Simulation summary

- KScSiSe2S2 (P21), on the lattice of KYSiSe2S2: SCAN+rVV10 harmonic mean of the directional hole effective masses 1.467 m_e
- WCs2Br6 (Fm-3m): MACE-MPA-0 (machine-learned potential) v_L (polycrystal) 1.660 km s⁻¹, polycrystalline transverse sound velocity 0.982 km s⁻¹, θ_D from the mean sound velocity 96.48 K
- CdAg6Ge (P4/mmm): HSE06 (remark: doubtful: the cells may differ in a second way, such as a distortion that only some of them made, so their differences needn't come from the stated change) bulk modulus K 84 GPa
- Mn2Ba3O5 (Immm): PBEsol+DMFT largest screened d-shell local moment in the paramagnetic phase 4.677 Bohr magnetons, largest instantaneous d-electron local moment 4.712 Bohr magnetons
- Mn2Cu2N (P4/mmm): r2SCAN atomic volume 12 A^3/atom
- Ti3TeSe (Cmcm): r²SCAN+D3(BJ) ΔH_f -0.8 eV atom⁻¹
- InF3 (R-3c), under biaxial strain of -2% in the (0001) plane: PBEsol electron effective mass 0.49 m_e
- Ag2HgSiO4 (I-4): PBEsol ΔH_f -1.1 eV atom⁻¹
- Al2FeSn4O (P-3m1): PBEsol ΔH_f 0.0 eV atom⁻¹
- CsCl-type AlFe, under biaxial strain of +1.6% in the (111) plane: HSE06 magnetic moment per atom 1.2 μ_B/atom
- ordered Cd0.5Zn0.5Te (P-4m2): AM05 harmonic mean of the directional hole effective masses 0.170 m_e
- L10 AuCu (P4/mmm), -4.5% biaxial strain in the (100) plane: EAM (force field) atomic volume 14 A^3/atom [expt.: unstrained AuCu (P4/mmm): volume 14.39 Å³/atom (diffraction)]